Simulation summary

[MACE-MPA-0 (machine-learned potential)] hexagonal BaLiBi (No. 194): enthalpy of formation = -0.84 eV per atom
[optPBE-vdW] tetragonal Sc5Co4Sn (No. 123): enthalpy of formation = -0.44 eV per atom
[PBEsol] tetragonal Ba2LiAg3Sn4 (No. 115): enthalpy of formation = -0.45 eV per atom
[r2SCAN] trigonal Ga2InAs2Sb (No. 156): enthalpy of formation = -0.29 eV per atom
[PET-MAD-S 1.6 (machine-learned potential)] rhombohedral Nb3MoC4 (No. 166): enthalpy of formation = -0.49 eV per atom
[RPA@r²SCAN] HfZrAl (P63/mmc): enthalpy of formation = -0.31 eV per atom
[PET-OMAD-S (machine-learned potential)] tetragonal TiNbSe (No. 129) (remark: doubtful: it includes the strain energy of another functional's geometry): enthalpy of formation = -0.80 eV per atom
[r²SCAN-L] rhombohedral Na2PdBr6 (No. 148) (remark: doubtful: it includes the strain energy of another functional's geometry): enthalpy of formation = -1.07 eV per atom
[WC] tetragonal TaRe2Ga (No. 123): enthalpy of formation = -0.03 eV per atom
[HSE06] tetragonal LiCd2InSe4 (No. 121): enthalpy of formation = -0.89 eV per atom
[r2SCAN] trigonal In2Sb7 (No. 162): enthalpy of formation = 0.26 eV per atom
[PBEsol] monoclinic Ru2Al3Ga (No. 5): enthalpy of formation = -0.62 eV per atom
[PBEsol] orthorhombic CoCu4Ti7 (No. 35): enthalpy of formation = -0.01 eV per atom
[r2SCAN] Mg4CuSe5 (Immm): enthalpy of formation = -1.13 eV per atom
[N12] orthorhombic MnPt6Ni5 (No. 71) (remark: doubtful: it includes the strain energy of another functional's geometry): enthalpy of formation = -0.14 eV per atom
[LAK] In3Al2P4As (R3m) (remark: doubtful: it includes the strain energy of another functional's geometry): enthalpy of formation = -0.52 eV per atom
[PET-OMat-S (machine-learned potential)] IrGa (P21/c): enthalpy of formation = -0.33 eV per atom [experimental value: IrGa (Pm-3m): formation enthalpy = -86.6 kJ/mol (298 K, direct synthesis calorimetry)]
[HSE06] tetragonal TiMo2SiN2 (No. 99) (remark: doubtful: it includes the strain energy of another functional's geometry): enthalpy of formation = -0.19 eV per atom
[N12] monoclinic MoAu3Ni (No. 15) (remark: doubtful: it includes the strain energy of another functional's geometry): enthalpy of formation = 0.24 eV per atom
[BEEF-vdW] monoclinic Sn3Se2Te (No. 10) (remark: doubtful: it includes the strain energy of another functional's geometry): enthalpy of formation = -0.37 eV per atom
[optB88-vdW] tetragonal MgHfTiAg (No. 99) (remark: doubtful: it includes the strain energy of another functional's geometry): enthalpy of formation = -0.08 eV per atom
[PET-OMAD-S (machine-learned potential)] rhombohedral CuGePS (No. 160): enthalpy of formation = -0.25 eV per atom
[PBEsol] tetragonal Cs3RbSe2 (No. 115): enthalpy of formation = -1.09 eV per atom
[r2SCAN] InGa3P4 (P-4m2): enthalpy of formation = -0.46 eV per atom
[HSE06] HgP2 (R3m) (remark: doubtful: it includes the strain energy of another functional's geometry): enthalpy of formation = 0.03 eV per atom
[PBEsol] tetragonal Mg4AlSe5 (No. 139): enthalpy of formation = -1.10 eV per atom
[LDA] orthorhombic ZnHg2S2Se (No. 36) (remark: doubtful: it includes the strain energy of another functional's geometry): enthalpy of formation = -0.45 eV per atom
[r²SCAN+D3(BJ)] triclinic C4H5NO4Te (No. 2) (remark: doubtful: it includes the strain energy of another functional's geometry): enthalpy of formation = -0.38 eV per atom
[optB88-vdW] tetragonal MnRh2Sb (No. 139): enthalpy of formation = -0.23 eV per atom
[rev-vdW-DF2] Ta2Re2S6TeSe (Cm) (remark: doubtful: it includes the strain energy of another functional's geometry): enthalpy of formation = -0.77 eV per atom
[HSE06] Tl2FeF5 (P4/mmm): enthalpy of formation = -2.27 eV per atom
[optB88-vdW] orthorhombic YCu (No. 63): enthalpy of formation = -0.32 eV per atom [experimental value: YCu (Pm-3m): formation enthalpy = -39 kJ/mol]